Calculated properties

Compound & Symmetry & Case & experiment & Method & Remark & Result \\
\hline
CSi₃ & P-6m2 & - & - & r2SCAN & - & crystallographic density D_x 2.697 g/cm³; average nearest-neighbor distance 2.028 Å; cell parameter a 3.421 Å; c-axis length 11.69 Å; avg. NN distance at the C site (4 neighbors) 2.019 Å \\
PdSrP & I4₁md & -1.5% uniaxial strain along [100] & - & r2SCAN & - & c-axis length 14.49 Å; crystallographic density D_x 5.782 g/cm³; average nearest-neighbor distance 2.675 Å; distance from strontium to the closest atom in its first coordination shell 3.182 Å; longest Sr–X distance (X = first-shell neighbor) 3.231 Å; mean lateral strain ε_lat 0.422 % \\
AlCo₃Hf₂ & R-3m & - & - & PET-OMat-S (machine-learned potential) & without LO-TO splitting & maximum zone-center phonon frequency (no LO-TO splitting) 446 1/cm \\
AlGa₃N₂P₂ & R3m & - & - & PBEsol & - & bulk modulus K 111 GPa \\
BiAuS₂ & R-3m & -0.75% biaxial strain in the (0001) plane & - & HSE06 & - & lowest ω_opt(Γ) (< 0 if imaginary) 37.93 1/cm \\
In₄AuCuSc₆ & I4/mmm & - & - & r2SCAN+rVV10+SOC & - & density of electronic states g(E) within roughly 0.4 eV on either side of the Fermi level 0.725 states/eV per atom \\
Al₂CuIrRu₂ & F222 & - & - & vdW-DF-cx & - & density of electronic states g(E) within roughly 0.2 eV on either side of the Fermi level 0.868 states/eV per atom \\
FeZnP₂O₇ & P1 & - & - & PBEsol & doubtful & c-axis length 5.680 Å \\
Cu₂Sr₂GeSi & P4mm & - & - & PBEsol & without LO-TO splitting & maximum zone-center phonon frequency (no LO-TO splitting) 274 1/cm \\
Zn₂HgMg₂O₅ & R3m & at 6 GPa & - & r2SCAN & - & cell parameter a 3.212 Å; c-axis length 40.98 Å; crystallographic density D_x 6.258 g/cm³; average nearest-neighbor distance 1.955 Å; distance from oxygen to the closest atom in its first coordination shell 1.903 Å; longest O–X distance (X = first-shell neighbor) 2.198 Å \\
B3GaP4 & P3m1 & - & - & PBEsol & - & bulk modulus K 133 GPa \\
Au₅W & Cmmm & - & - & optB86b-vdW & - & density of electronic states g(E) within roughly 0.2 eV on either side of the Fermi level 0.824 states/eV per atom \\
CdLaIn₄ & P4/mmm & - & - & HSE06 & - & E_form -0.25 eV atom⁻¹ \\
Mg₅Sr & P6/mmm & - & - & PBEsol & - & density of electronic states g(E) within roughly 0.2 eV on either side of the Fermi level 0.505 states/eV per atom; intraband plasma frequency ω_p (isotropic average) 4.902 eV; bare in-plane plasma frequency ω_p,ab 4.693 eV; Drude ħω_p (c-axis component) 5.294 eV; orientationally averaged ρλ figure of merit 14.54 10⁻¹⁶ Ω m²; in-plane ρλ product 15.69 10⁻¹⁶ Ω m² \\
Hg₂MgSe₂Te & Imm2 & - & - & r2SCAN+rVV10 & - & calculated direct band gap 0.415 eV \\
La₂C & P-3m1 & - & - & HSE03+SOC & - & density of electronic states g(E) within roughly 0.2 eV on either side of the Fermi level 0.604 states/eV per atom; Fermi velocity averaged over the Fermi surface 3.870 10⁵ m/s \\
wurtzite SiGe & P63mc & - & Si0.5Ge0.5 (diamond-type random alloy, Fd-3m): highest zone-centre phonon 490 cm⁻¹ (film, 300 K, Raman scattering) & PBEsol & without LO-TO splitting & maximum zone-center phonon frequency (no LO-TO splitting) 404 1/cm \\
Al₂ZnV & I-4m2 & - & - & HISS & - & density of electronic states g(E) within roughly 0.2 eV on either side of the Fermi level 0.269 states/eV per atom; Fermi velocity averaged over the Fermi surface 6.799 10⁵ m/s; modulus of rigidity (Hill average) 77.60 GPa; Hill Young's modulus E_H 194.4 GPa; elastic stiffness constant C11 196.3 GPa; elastic stiffness constant C12 154.3 GPa \\
MoW₂Ta & Immm & at 8 GPa & - & PBEsol & without LO-TO splitting & maximum zone-center phonon frequency (no LO-TO splitting) 264 1/cm \\
SnAl₂ZnSb₄ & I-42m & - & - & r2SCAN & - & lowest ω_opt(Γ) (< 0 if imaginary) 59.73 1/cm \\
AlGaAu₂O₄ & Pmma & - & - & r2SCAN & - & E_form -1.70 eV atom⁻¹ \\
monoclinic silver(I) carbonate & - & +2.25% shear strain between [001] and [010] & - & PBEsol & - & lowest ω_opt(Γ) (< 0 if imaginary) 16.97 1/cm \\
K2Cd2OSe2 & C2/m & -3% biaxial strain in the (010) plane & - & SevenNet-0 (machine-learned potential) & - & lowest ω_opt(Γ) (< 0 if imaginary) 58.19 1/cm \\
TaKAs₂ & I-42d & -0.8% biaxial strain in the (001) plane & - & r2SCAN & - & lowest ω_opt(Γ) (< 0 if imaginary) 22.40 1/cm \\
FeB-type manganese monoboride & Pnma & -2% biaxial strain in the (100) plane & - & HSE06 & - & density of electronic states g(E) within roughly 0.2 eV on either side of the Fermi level 0.261 states/eV per atom; spin polarization near the Fermi level -13.72 %; maximum atom-resolved spin moment 3.241 μ_B \\
LaLiSe₂ & R-3m & - & - & PBEsol & - & bulk modulus K 41 GPa \\
Cd3ZnSe4 & Cm & - & - & PBEsol & - & mean atomic volume 26.6 Å³/atom \\
InAuCu₂ & P4/mmm & - & - & PBEsol & - & elastic stiffness constant C13 130.0 GPa; elastic stiffness constant C33 148.3 GPa; elastic stiffness constant C44 65.59 GPa; Poisson's ratio (Hill) 0.380; longitudinal sound velocity v_l (polycrystalline) 3.923 km/s; polycrystalline transverse sound velocity 1.728 km/s \\
Li₂KSb & Fm-3m & - & - & LDA & - & calculated direct band gap 1.605 eV \\
Cd₂GeSiP₄ & I-4 & - & - & PBEsol & - & electron effective mass 0.24 mₑ \\
TiZrN₂ & C2/m & - & - & rev-vdW-DF2 & - & density of electronic states g(E) within roughly 0.4 eV on either side of the Fermi level 0.397 states/eV per atom \\
V₂TiTa₂N₅ & P3m1 & - & - & PBEsol+DMFT & - & maximum dynamically screened moment of a d shell in the paramagnetic state 0.215 μ_B; maximum instantaneous local moment of a d shell 1.685 μ_B; quasiparticle mass enhancement factor m*/m_b 1.226 \\